First-principles data

compound & symmetry & case & functional & remark & result & lab value \\
\hline
Ag4 Ge2 Hg1 S7 & #9 & - & r2SCAN+rVV10 & - & calculated band gap 0.93 eV & - \\
Co1 Ge4 Ni3 & #6 & - & GGA-PBEsol & - & mean energy of a set of vacancies 1.62 eV & - \\
Li & Fm-3m & (331) surface & r²SCAN & - & surface energy 0.53 J/m2 & - \\
Co2 Fe1 & #139 & (103) face, slab: large & RPBE & - & adsorption energy of COOH by RPBE -0.76 eV; adsorption energy of HCOO by RPBE -1.34 eV; adsorption energy of COOH less that of HCOO by RPBE 0.584 eV & - \\
Ta5N6 & P63/mcm & (11-23) surface & r²SCAN & - & surface energy 2.22 J/m2 & - \\
Cd4Te3Se & Pmm2 & (010) surface & r²SCAN & on (010), C next to Cd, H to Te & barrier to splitting adsorbed CH4 in r2SCAN 2.04 eV; barrier to splitting gaseous CH4 in r2SCAN 1.925 eV; energy of CH4's fragments side by side in r2SCAN 1.36 eV; transition-state energy for splitting CH4 in r2SCAN 1.92 eV & - \\
Ca2 Ga2 O5 & #61 & - & r²SCAN & - & volume 12.7 Å³/atom & - \\
ThGe2 & Cmcm & (111) surface & r²SCAN & - & work function 3.48 eV & - \\
Dy1 In1 Pt2 & #194 & - & r²SCAN & - & density 13.81 g/cm³; energy above competing phases -25 meV/atom; states at Fermi level 0.53 per eV per atom & - \\
La4 O12 Ti3 & #148 & - & r²SCAN & - & volume 12.3 Å³/atom & volume 12.33 Å³/atom (diffraction) \\
Bi1 O3 Tm1 & #73 & - & HSE06 & 4f levels left out & calculated least direct gap 3.26 eV; calculated band gap with spin-orbit coupling 2.98 eV & - \\
Er1 Tl7 & #123 & (001) face & RPBE & relaxed again to a volume 14% larger than its try's & adsorption energy of N by RPBE 0.40 eV & - \\